Simulation summary

AgCrF4 (space group P21/c) | r2SCAN+U | C$_{46}$: -13.9 GPa
trigonal ZrNbFe$_4$ intermetallic (space group P$\bar{3}$m1) | r²SCAN | magnetic moment: 1.35 Bohr magnetons per atom
hexagonal La$_3$RuGa$_3$Ge$_2$ (lanthanum ruthenium gallium germanide) (space group P$\bar{6}$2m) | r²SCAN | reflectivity at 450 nm: 55 % | reflectivity at 550 nm: 54 % | reflectivity at 633 nm: 50 % | reflectivity at 650 nm: 50 %
YHfCu2 (space group P4/mmm) | r²SCAN | unscreened Drude plasma frequency ħω_p: 4.14 eV | minimum unscreened plasma energy over polarizations: 2.92 eV | lowest bulk plasmon energy: 13.25 eV | solar-weighted absorptance of an optically thick sample: 46 % | daylight transmittance of a 10 nm film: 35 % | width of the photon-energy range with hyperbolic dispersion: 0.00 eV
cubic Ba$_4$SrBi$_3$O$_{12}$ (barium strontium bismuth oxide) (space group Im$\bar{3}$m) | r²SCAN | reflectivity at 450 nm: 21 % | reflectivity at 550 nm: 15 % | reflectivity at 633 nm: 13 % | reflectivity at 650 nm: 13 %
tetragonal Sb (space group I4$_1$/amd) | r2SCAN+rVV10 | real part of the dielectric constant at a wavelength of 633 nm: -32 | imaginary dielectric function ε$_2$(633 nm): 13
trigonal SrMgCr$_2$O$_8$ (strontium magnesium chromium oxide) (space group P$\bar{3}$m1) | r2SCAN shifted to the HSE06 gap | direct optical absorption onset E$_{onset}$ at 1 μm⁻¹: 4.16 eV | calculated absorption threshold measured from the band-gap energy: 0.22 eV | direct optical absorption onset E$_{onset}$ at 10 μm⁻¹: 4.20 eV | direct contribution to the absorption coefficient at 589 nm: 0.00 per μm | ideal solar cell efficiency η (thickness L = 0.5 μm, direct absorption): 0.0 %
monoclinic Cs$_3$PrEr$_2$Te$_6$ (cesium praseodymium erbium telluride) (space group C2/m) | r2SCAN+rVV10 | shortest Er–Te bond length: 3.08 Å | shortest Pr–Te bond length: 3.19 Å | shortest Cs–Te bond length: 3.72 Å
monoclinic Ca$_6$P$_2$NBr$_3$ (space group C2/m) | r2SCAN + SOC | valence-band spin-splitting energy: 0.00 meV | α (VB spin splitting): 0.00 eV Å | spin-splitting energy ΔE (CB): 0.00 meV | spin-splitting strength α in the conduction band: 0.00 eV Å
tetragonal TiNi$_9$As$_2$ (titanium nickel arsenide) (space group P4/mmm) | r²SCAN | formation energy from the elements: -0.23 eV atom⁻¹
monoclinic MgNiZn$_{11}$ intermetallic (space group C2/m) | r²SCAN | imaginary part of the dielectric constant due to interband transitions at 0.5 eV: 124 | imaginary part of the dielectric constant due to interband transitions at 0.75 eV: 92 | imaginary part of the dielectric constant due to interband transitions at 1 eV: 57 | imaginary part of the dielectric constant due to interband transitions at 1.25 eV: 41 | imaginary part of the dielectric constant due to interband transitions at 1.5 eV: 36 | imaginary part of the dielectric constant due to interband transitions at 2 eV: 25
ErCuW2O8 (space group P-1) | r²SCAN (remark: 4f levels left out) | E above hull: 23 meV per atom | density: 7.94 g/cm3 | E$_{form}$ (SOC): -2.448 eV atom⁻¹
Sc8IrIn2 (space group Immm) | r²SCAN | local magnetic moment on Ir: -0.06 μ_B | local magnetic moment on In: -0.07 μ_B
monoclinic CaGeP$_2$O$_8$ (space group C2/m) | r²SCAN | slope of E$_g$ versus pressure: 75.7 meV/GPa | calculated band gap volume deformation potential: -6.14 eV | calculated dE_g^dir/d ln V: -4.01 eV | incompressibility K: 81.1 GPa
Ba3CdTi2O8 (space group P-3m1) | HSE06 | calculated minimum direct band gap: 5.59 eV | calculated E$_g$^SOC: 5.55 eV
orthorhombic K$_2$Cu$_2$S$_3$O$_{12}$ (space group P2$_1$2$_1$2$_1$) | r²SCAN | V/N: 14.2 Å^3/atom [lab value: volume 14.09 Å³/atom (293 K, diffraction)]
orthorhombic C$_6$H$_5$N$_3$O$_2$ (space group P2$_1$2$_1$2$_1$) | r2SCAN+rVV10 | V/N: 9.5 Å^3/atom [lab value: volume 10.03 Å³/atom (296 K, diffraction)]
monoclinic Ba$_2$VO$_4$ (barium vanadium oxide) (space group P2$_1$/c) | HSE06 | magnitude of the largest V magnetic moment within atomic spheres: 0.69 μ_B
monoclinic SrAgVO$_4$ (strontium silver vanadium oxide) (space group P2$_1$/m) | r²SCAN (remark: elastically unstable) | C$_{46}$: -14.1 GPa
Ta2C (space group P-31m) | r²SCAN | C$_{11}$: 470 GPa | C$_{12}$: 197 GPa | C$_{13}$: 173 GPa | C$_{33}$: 518 GPa | C$_{44}$: 157 GPa | C$_{15}$: -20.7 GPa
monoclinic BaPaZnP$_3$ (barium protactinium zinc phosphide) (space group P2$_1$/m) | r2SCAN+rVV10 | hole effective mass m$_h$* at 5° from the (001) normal: 3.1 m0 | m*$_h$,b: 3.7 m0 | hole effective mass at 5° from the a axis: 4.5 m0
trigonal CaPuTe$_2$ (calcium plutonium telluride) (space group P$\bar{3}$m1) | r2SCAN+rVV10 | shortest Pu–Te bond length: 3.15 Å | shortest Ca–Te bond length: 3.16 Å
NiGeS3 (space group C2/m) | r2SCAN+rVV10 | modulus of the germanium nuclear quadrupole coupling e²Qq/h: 2.15 MHz | highest pure quadrupole resonance frequency of germanium: 0.358 MHz
orthorhombic Ca$_2$NiIn$_3$ intermetallic (space group Pmm2) | r²SCAN | Ca 3d partial density of states at the Fermi level per eV per Ca atom: 0.32 | Ni 3d partial density of states at the Fermi level per eV per Ni atom: 0.79 | In 5s partial density of states at the Fermi level per eV per In atom: 0.034 | In 5p partial density of states at the Fermi level per eV per In atom: 0.45
ErNi2P2 (space group I4/mmm) | r²SCAN | reflectivity at 450 nm: 44 % | reflectivity at 550 nm: 43 % | reflectivity at 633 nm: 48 % | reflectivity at 650 nm: 49 %
monoclinic Sb$_2$AsP (space group Pm) | r2SCAN+rVV10 | reflectivity at 450 nm: 69 % | reflectivity at 550 nm: 63 % | reflectivity at 633 nm: 63 % | reflectivity at 650 nm: 63 %
triclinic CrZnP$_2$O$_7$ (space group P$\bar{1}$) | r2SCAN+U shifted to the HSE06 gap | direct optical absorption onset E$_{onset}$ at 1 μm⁻¹: 4.86 eV | calculated absorption threshold measured from the band-gap energy: 0.58 eV | direct optical absorption onset E$_{onset}$ at 10 μm⁻¹: 7.83 eV | direct contribution to the absorption coefficient at 589 nm: 0.00 per μm | ideal solar cell efficiency η (thickness L = 0.5 μm, direct absorption): 0.0 %
hexagonal ScRuP (scandium ruthenium phosphide) (space group P$\bar{6}$2m) | r²SCAN | C$_{11}$: 340 GPa | C$_{12}$: 107 GPa | C$_{13}$: 118 GPa | C$_{33}$: 311 GPa | C$_{44}$: 108 GPa
orthorhombic Cr$_2$Ni$_5$Ru intermetallic (space group Immm) | r²SCAN | V/N: 11.6 Å^3/atom
orthorhombic CaMgIn$_2$ intermetallic (space group Pnma) | r²SCAN | DOS at E$_F$: 0.37 per eV per atom
monoclinic K$_3$Sm$_2$HoO$_6$ (potassium samarium holmium oxide) (space group C2/m) | r²SCAN (remark: 4f levels left out) | E above hull: 3 meV per atom | density: 5.65 g/cm3
La3AlC (space group Pm-3m) | r²SCAN | number of 5d electrons per lanthanum atom in filled states: 2.0 | number of 4f electrons per lanthanum atom in filled states: 0.2 | normalized first moment of the occupied La 4f projected density of states about E$_F$: -1.13 eV | number of 3p electrons per aluminum atom in filled states: 2.4 | normalized first moment of the occupied Al 3p projected density of states about E$_F$: -0.78 eV | number of 2p electrons per carbon atom in filled states: 3.1